[WC] cubic perovskite NiAgF3 (remark: doubtful): calculated band-gap energy = 0.00 eV
[PET-MAD-S 1.6 (machine-learned potential)] orthorhombic Mg14SnSb in Amm2, (001) in-plane biaxial strain of -1.2% (remark: doubtful: it relaxed to a cell whose proportions differ from the given one's by over 8%): energy relative to the unstrained structure = 1.431 meV/atom, mean in-plane stress (negative in compression) = -0.847 GPa
[GLLB-SC] cubic SrSnO3 in Pm-3m, 20 GPa (remark: doubtful): mh* (harmonic average over directions) = 1.297 m_0
[PBE] rhombohedral Ga6AlAs3Sb4 in R3m: DOS within ~0.4 eV of EF = 0.054 states/eV per atom
[revTPSS] monoclinic ZrV3Si4 in Pm, in the ZrTi3Si4 lattice: DOS within ~0.2 eV of EF = 0.841 states/eV per atom
[PBEsol] marcasite FeS2, (001) in-plane biaxial strain of -1% (remark: doubtful): mh* (harmonic average over directions) = 0.840 m_0
[PBE] trigonal SiGe in P-3m1, (0001) in-plane biaxial strain of +4.5%, no out-of-plane cell relaxation: energy relative to the unstrained structure = 47.98 meV/atom, mean in-plane stress (negative in compression) = 7.000 GPa
[PBEsol] alpha-Si3N4 in P31c: calculated band-gap energy = 4.52 eV; vs expt.: optical gap = 5.6 eV (powder, diffuse reflectance edge)
[PBEsol] tetragonal BiFeO3 in P4mm: maximum local spin moment = 3.640 μ_B; vs expt.: BiFeO3 (perovskite, R3c): ordered moment = 3.7 μB (for Fe, neutron diffraction)
[PBE+U] GeV4O7 in P63: net magnetic moment μ = 0.83 Bohr magnetons per atom
[LDA] rhombohedral InAlO3 in R32: V/N = 10.4 Å^3/atom
[rev-vdW-DF2] triclinic Ge4SSe3 in P-1 (remark: doubtful: the k-points may have missed a band edge, or a crossing of bands): mh* (harmonic average over directions) = 2.204 m_0
[LDA] TaHf4C2N3 in R-3m, +1.6% biaxial strain in the (0001) plane: DOS within ~0.2 eV of EF = 0.280 states/eV per atom, energy relative to the unstrained structure = 9.464 meV/atom, mean in-plane stress (negative in compression) = 8.430 GPa
[r2SCAN] GeSi3C3Sn in R3m (remark: doubtful: it includes the strain energy of another functional's geometry): formation energy from the elements = -0.02 eV atom⁻¹
[PET-OMAD-S (machine-learned potential)] trigonal ScInN2 in P3m1, (0001) in-plane biaxial strain of -2%: energy relative to the unstrained structure = 8.767 meV/atom, mean in-plane stress (negative in compression) = -4.779 GPa
[PBE] cubic Pb2HfTiO6 in Fm-3m: effective mass of electrons = 0.80 m_0